According to HSE12s, MgZn4O5 [I-4] has a calculated Eg of 3.33 eV. Experimentally, Mg0.2Zn0.8O (wurtzite, P63mc) has a band gap of 3.58 eV (film, 300 K, UV-Vis transmittance and reflectance).
According to PBEsol, LiCu3TiTe4 [P-43m] (+3% biaxial strain in the (111) plane) has a V/N of 24.7 Å^3/atom.
At the WC level, AlSiP [P3m1] shows a calculated direct band gap of 1.843 eV.
At the PBEsol level, ZnCd2S2Se [P1] (remark: without LO-TO splitting) shows a highest-frequency Γ mode without LO–TO splitting of 312 1/cm.
According to HSE06, TaCo2As2 [P-3m1] has a ΔEf of -0.05 eV per atom.
According to r2SCAN, delta-hafnium nitride (-1% biaxial strain in the (111) plane) has an e-ph resistivity at 300 K (I ∥ ab) of 14.86 μΩ-cm, a phonon contribution to the c-axis resistivity at 300 K of 14.48 μΩ-cm, an electron-phonon coupling constant λ of 0.916 and an electron mean free path at 300 K of 4.618 nm. Measurements on unstrained HfN (fcc, Fm-3m) find a resistivity of 33 μΩ cm.
According to PBEsol, Ag5Li [Pmmm] has a V/N of 16.3 Å^3/atom.
According to BEEF-vdW, HgO (mercuric oxide) [R3m] (remark: doubtful: it relaxed to a cell whose proportions differ from the given one's by over 8%) has a ΔEf of -0.14 eV per atom. As measured, HgO (montroydite, Pnma) has a formation enthalpy of -21.71 kcal/mol (red form).
At the WC level, Zr3IrAu2Zn3 [P-62m] shows a mean density of states in a window of roughly ±0.2 eV centred on EF of 0.657 states/eV per atom.
At the MACE-MPA-0 (machine-learned potential) level, BaAuSn [P6_3/mmc] shows an arithmetic mean of the Voigt and Reuss shear moduli of 16.47 GPa, an isotropic Young's modulus in the Voigt–Reuss–Hill (VRH) scheme of 42.39 GPa, an elastic modulus C11 of 66.71 GPa, an elastic modulus C12 of 34.59 GPa, an elastic modulus C13 of 21.80 GPa and an elastic modulus C33 of 33.78 GPa.
At the SOGGA level, CaPdAuZn [R3m] shows a mean density of states in a window of roughly ±0.2 eV centred on EF of 0.362 states/eV per atom and a Fermi velocity averaged over the Fermi surface of 8.073 10⁵ m/s.
According to rev-vdW-DF2, HgPb2I4 [C2/m] has a ΔEf of -0.79 eV per atom.
According to SevenNet-l3i5 (machine-learned potential), La2Ni2GeAs [P-6m2] has an arithmetic mean of the Voigt and Reuss shear moduli of 27.77 GPa, an isotropic Young's modulus in the Voigt–Reuss–Hill (VRH) scheme of 75.85 GPa, an elastic modulus C11 of 144.7 GPa, an elastic modulus C12 of 99.50 GPa, an elastic modulus C13 of 71.01 GPa and an elastic modulus C33 of 103.8 GPa.
According to PBEsol, Sn3Ge5 [P-4m2] (-0.75% biaxial strain in the (110) plane) has a calculated Eg of 0.00 eV.
At the r2SCAN level, NbWAl [Cmcm] shows a density ρ of 10.32 g/cc, an average nearest-neighbour interatomic distance of 2.719 Å, a length of lattice vector a of 3.311 Å, a b of 13.36 Å, a c-axis lattice parameter of 4.421 Å and a mean bond length between the Nb site and its 8 nearest neighbours of 2.788 Å.
According to PET-OMAD-S (machine-learned potential), Ti4Pt4PbSi3 [I-42m] has an arithmetic mean of the Voigt and Reuss shear moduli of 68.69 GPa, an isotropic Young's modulus in the Voigt–Reuss–Hill (VRH) scheme of 180.6 GPa, an elastic modulus C11 of 228.6 GPa, an elastic modulus C12 of 126.9 GPa, an elastic modulus C13 of 129.2 GPa and an elastic modulus C33 of 232.7 GPa.